Simulation summary

DFT (PBEsol) predicts that ordered Sn₀.₁₂₅Si₀.₈₇₅ (Pmm2) (cell parameters taken from GeSi₇) has a bulk modulus B of 107 GPa.

DFT-LDA predicts that wurtzite GaN (P6₃mc) (under biaxial strain of -1.5% in the (112̄0) plane) has a calculated energy gap of 1.83 eV. Measurements on unstrained GaN (wurtzite, P63mc) find a band gap of 3.5 eV.

DFT (PBEsol) predicts that CdZnSe2 (P-4m2) (+3% biaxial strain in the (001) plane, other dimensions held) has a direction-averaged hole mass mh (harmonic mean) of 0.160 m_e, an E(ε) − E(0) of 15.62 meV per atom and an average of the two in-plane principal stresses (tension taken as positive) of 3.258 GPa.

DFT-LDA predicts that NiTlCs₂F₆ (Fm3̄m) (under 15 GPa) has a density of states N(E) averaged over approximately EF ± 0.2 eV of 0.139 states/eV per atom, a spin polarisation near the Fermi level of 96.50 % and a highest spin moment of any atom of 0.987 Bohr magnetons.

PBE+D3(BJ) gives Al₄GaInP₆ (C222) (remark: doubtful) a CBM effective mass of 0.37 m_e.

MACE-MPA-0 (machine-learned potential) gives PbMgO₃ (R3c) (remark: without LO-TO splitting) a top zone-centre optical mode of 603 1/cm.

r2SCAN meta-GGA predicts that CrAgNaO₃ (Fddd) has a magnetic moment per atom of 0.00 μB per atom.

r2SCAN meta-GGA gives ZrVN2 (R-3m) a ΔHf of -1.52 eV per atom.

CHGNet 0.3.0 (machine-learned potential) gives 3C-Ag a Hill shear modulus of 16.84 GPa, a VRH Young's modulus of 46.96 GPa, a single-crystal elastic constant C11 of 87.57 GPa, a single-crystal elastic constant C12 of 66.98 GPa, a single-crystal elastic constant C44 of 23.42 GPa and a Poisson's ratio (Voigt–Reuss–Hill average) of 0.394. When it is measured, the shear modulus is 28 GPa (fcc), the Young's modulus is 75.8 GPa (fcc), the C11 is 120 GPa (fcc, single crystal, 298 K), the C12 is 89.7 GPa (fcc, single crystal, 298 K), the C44 is 46.1 GPa (fcc, 298 K) and the Poisson's ratio is 0.37 (fcc).

DFT (PBEsol) predicts that Ca4GeBr4 (P-43m) has a single-crystal elastic constant C11 of 45.13 GPa, a single-crystal elastic constant C12 of 19.80 GPa and a single-crystal elastic constant C44 of -2.05 GPa.

HSE06 hybrid DFT predicts that Bi₃Te₂Se (P3m1) (-4.5% uniaxial strain parallel to [11̄00]) has a calculated energy gap of 0.00 eV.

DFT (PBE) gives Heusler InAg₂Li (Fm3̄m) a density of states N(E) averaged over approximately EF ± 0.2 eV of 0.288 states/eV per atom and an average vF of 12.25 10⁵ m/s.

PBEsol+D3(BJ) gives AlAgLi₂ (F4̄3m) a calculated energy gap of 0.00 eV.

MACE-MPA-0+D3(BJ) (machine-learned potential) predicts that KGaSiO4 (P63) has a cell volume per atom of 15.1 A^3/atom.

rigid-ion Morse (force field) gives baddeleyite (ZrO₂) (under biaxial strain of -2% in the (001) plane) a cell volume per atom of 11.7 A^3/atom. Experimentally, unstrained ZrO2 (P21/c) has a volume of 11.70 Å³/atom (diffraction).

DFT (PBEsol) predicts that CuAu-ordered In₀.₅Ga₀.₅Sb (P4̄m2) (under biaxial strain of +1% in the (001) plane) (remark: without LO-TO splitting) has a top zone-centre optical mode of 193 1/cm.

PBE+U predicts that Mn₂Ti₇Ag₂O₁₉ (C2/m) has a highest spin moment of any atom of 3.330 Bohr magnetons.

r2SCAN meta-GGA gives Zr₃SnPb₂O₉ (P3̄m1) a calculated energy gap of 2.64 eV.

DFT (PBEsol) gives Sb₂WO₆ (Aea2) (under biaxial strain of +3% in the (010) plane) a calculated energy gap of 1.55 eV. Experimentally, Sb2WO6 (P-1) has a band gap of 2.42 eV (nanostructure, UV-vis absorption edge of a suspension).

PBE+U predicts that VCrMgO₅ (C2/c) has a ΔHf of -2.32 eV per atom.

AM05 predicts that Al₂Ru (Fddd) has a cell volume per atom of 13.7 A^3/atom.

DFT (PBEsol) predicts that Zr₂SrBaO₆ (Amm2) (under biaxial strain of +3% in the (001) plane) has a cell volume per atom of 15.0 A^3/atom.

AM05 predicts that MoTiN₂ (P3̄m1) (remark: doubtful) has a density of states N(E) averaged over approximately EF ± 0.2 eV of 0.283 states/eV per atom.

DFT (PBEsol) predicts that PdFe (P6₃/mmc) has a lattice constant a of 2.673 Å, a cell length c of 8.560 Å, a density ρ of 10.17 g/cm3, a ⟨dNN⟩ of 2.638 Å and a smallest separation between any palladium atom and another atom of 2.638 Å.